At the DFT-r2SCAN level, In4Al2N3As3 (P3m1) shows a mass density of 5.488 g/cm^3, an average nearest-neighbor distance of 2.260 Å, a lattice parameter a of 3.775 Å, a unit cell dimension c of 19.12 Å and an average distance from the Al site to its 4 nearest neighbors of 2.331 Å.
At the PBEsol+DMFT level, AlMo (C2/m) shows a maximum dynamically screened moment of a d shell in the paramagnetic state of 0.145 μ_B, a largest instantaneous d-shell magnetic moment of 1.753 μ_B and a m*/m<sub>band</sub> of 1.125.
According to PET-OMat-S (machine-learned potential), Pd<sub>9</sub>NiAg<sub>2</sub> (P4/mmm) has a lowest ω<sub>opt</sub>(Γ) (< 0 if imaginary) of 67.56 cm^-1.
At the PET-OMAD-S (machine-learned potential) level, Pt<sub>5</sub>Al<sub>3</sub> (Pbam) shows an atomic volume of 14.4 A^3/atom.
According to MACE-MPA-0 (machine-learned potential), HgCdZn5O7 (R3m) (remark: without LO-TO splitting) has a highest-frequency Γ mode without LO–TO splitting of 552 cm^-1.
At the TASK level, Ga4AlP5 (I-4m2) (at 3 GPa) (remark: doubtful) shows an index of refraction at 193 nm of 2.270.
At the PBEsol+D3(BJ)+U level, kesterite-type Cu<sub>2</sub>ZnGeTe<sub>4</sub> (+0.5% uniaxial strain along [001]) shows an energy relative to the unstrained structure of 0.081 meV/atom and a uniaxial stress σ (positive in tension) of 0.214 GPa.
At the r2SCAN+D3(BJ) level, 1T-niobium diselenide (P-3m1) (-2.4% uniaxial strain along [1-100]) shows a computed energy gap of 0.00 eV. As measured, unstrained NbSe2 (P63/mmc) has a band gap of 0 eV (a metal, no gap).
According to MS1, InB3N4 (Amm2) has a formation energy of -0.33 eV/atom.
According to DFT-HSE06, Re<sub>3</sub>Cr<sub>2</sub> (P4/mmm) (remark: doubtful: it includes the strain energy of another functional's geometry) has a formation energy of 0.43 eV/atom.
According to r2SCAN+rVV10, SnGeTe<sub>3</sub> (P2<sub>1</sub>/c) has a mass density of 5.685 g/cm^3, an average nearest-neighbor distance of 2.674 Å, a lattice parameter a of 7.919 Å, a b lattice parameter of 11.05 Å, a unit cell dimension c of 7.945 Å and a β angle of the conventional unit cell of 105.3 °.
According to r2SCAN+D3(BJ), InGaMgO<sub>4</sub> (R3m) has a formation energy of -2.29 eV/atom.